Computed values

crystal & symmetry & system & method & remark & calculated bandgap [eV] & measured \\
\hline
Sc$_2$STe$_2$ & Cm & - & hybrid DFT (HSE06) & - & 0.7 & - \\
InMnF$_3$ & C2/m & (100) facet, 16.2 Å film & DFT (PBEsol) & not the ground state & 1.2 & - \\
InGa$_4$NAs$_4$ & Cm & (010) facet, 3.9 Å film & DFT (PBEsol) & - & 1.9 & - \\
Pd$_3$ZnIn$_2$ & P4/mmm & (110) facet, 11.2 Å film & WC & - & 0.0 & - \\
Sr$_2$CaP$_4$ & Fdd2 & - & hybrid DFT (HSE06) & - & 1.6 & - \\
LuSeO$_3$F & P2$_1$/m & (010) facet, 6.9 Å film & hybrid DFT (HSE06) & - & 5.8 & - \\
HfZr$_2$Se$_3$S$_3$ & Cm & - & N12-SX & - & 1.4 & - \\
Sn3Te & P4/mmm & - & DFT (r2SCAN) & - & 0.0 & - \\
Mg$_2$Ag$_3$In & Cmmm & (010) facet, 13.9 Å film & hybrid DFT (HSE06) & - & 0.0 & - \\
SmSeO$_3$Cl & Pnma & - & hybrid DFT (HSE06) & - & 3.8 & - \\
Sr$_3$AsP & P3m1 & - & hybrid DFT (HSE06) & - & 1.2 & - \\
RhPdAs & - & thin film exposing the (100) face, about 8 Å thick (on the ordered crystal's own axes), with Co for the outermost Rh & hybrid DFT (HSE06) & - & 0.0 & - \\
In2SSeTe & Cm & sheet, 1 layer & rVV10 & - & 0.0 & - \\
BaMgAsF & P4/nmm & - & GW (G₀W₀@r2SCAN) & - & 2.6 & - \\
CuGeO3 & P21/c & - & hybrid DFT (HSE06) & doubtful: two programs disagree under PBEsol & 3.3 & CuGeO3 (Pmma): optical gap = 3.5 eV (roughly, at an unstated temperature, from the absorption edge) \\
K$_2$AgNiBr$_6$ & R$\bar{3}$ & - & hybrid DFT (HSE06) & - & 0.0 & - \\
FePd$_2$O$_6$ & P$\bar{3}$1m & two-dimensional crystal, 1 layer & DFT (r2SCAN) & - & 0.0 & - \\
FeIr2Ni8 & C2/m & - & HISS & - & 0.0 & - \\
L12 Pt3Pb & Pm-3m & - & rSCAN & - & 0.0 & - \\
ScRuIn & P$\bar{6}$2m & - & hybrid DFT (HSE06) & - & 0.0 & - \\
RbYIn$_2$I$_6$ & R3 & - & hybrid DFT (HSE06) & - & 3.3 & - \\
MgGa8 & I4/mmm & - & hybrid DFT (HSE06) & - & 0.0 & - \\
Hf$_5$Ga & Cmmm & (010) facet, 6.5 Å film & hybrid DFT (HSE06) & - & 0.0 & - \\
TiTaZnC & - & thin film exposing the (11$\bar{2}$0) face, about 9 Å thick (on the ordered crystal's own axes) & HSE12s+SOC & - & 0.0 & - \\